formula, symmetry, system, expt., theory, remark, result
La3Pd4Ag4, Immm, on the lattice of La3Pd4Zn4, -, optB88-vdW, -, calculated bandgap energy 0.00 eV
AgSc2, I4/mmm, at the lattice parameters of Ti2Ag, -, PBEsol, -, density of electronic states g(E) within roughly 0.2 eV on either side of the Fermi level 1.426 states/eV per atom; mean carrier speed at the Fermi energy 2.796 10⁵ m/s
Al2Ga2In2SeTe5, Cm, +4.5% [010] uniaxial strain, -, MACE-MPA-0+D3(BJ) (machine-learned potential), -, V/N 31.5 A^3/atom
PPt, R-3m, -, -, TASK, -, calculated bandgap energy 0.00 eV
Mn4NbZr3, Pmmm, -, -, PBEsol, -, V/N 15.1 A^3/atom
hexagonal WC, P-6m2, -1.5% uniaxial strain along [11-20], unstrained WC (P-6m2): volume 10.38 Å³/atom (diffraction), PBEsol, -, V/N 10.2 A^3/atom
double perovskite Cl6Cs2NaSm, -, -, -, SCAN+rVV10, -, density of electronic states g(E) within roughly 0.2 eV on either side of the Fermi level 0.899 states/eV per atom; DOS spin polarization near E_F 100 %; maximum local spin moment 5.066 μB
C14H4S12, P-1, +2% uniaxial strain along [010], -, HSE06+D3, -, calculated bandgap energy 2.14 eV
FePt2Zn, Pmmm, FM configuration, -, optPBE-vdW, -, density of electronic states g(E) within roughly 0.4 eV on either side of the Fermi level 0.659 states/eV per atom; DOS spin polarization near E_F -57.99 %; maximum local spin moment 3.068 μB
Ba2IrO4, P2/m, -, "Ba2IrO4 (I4/mmm): ordered moment 0.34 μB (for Ir, muon spin rotation)", vdW-DF-cx, -, density of electronic states g(E) within roughly 0.2 eV on either side of the Fermi level 0.655 states/eV per atom; DOS spin polarization near E_F -36.71 %; maximum local spin moment 0.334 μB
CoInMn2, F-43m, -1.2% (001) biaxial strain, -, PBEsol, doubtful, crystal density 8.932 g/cc; average nearest-neighbor distance ⟨d_NN⟩ 2.578 Å; shortest Co–neighbor distance in the first coordination shell 2.578 Å; longest Co–X distance (X = first-shell neighbor) 2.578 Å; ε_zz (z normal to the (001) plane) 1.843 %
α-Cl6W, -, at a pressure of 6 GPa, -, rev-vdW-DF2, -, "calculated direct gap E_g,dir 1.205 eV"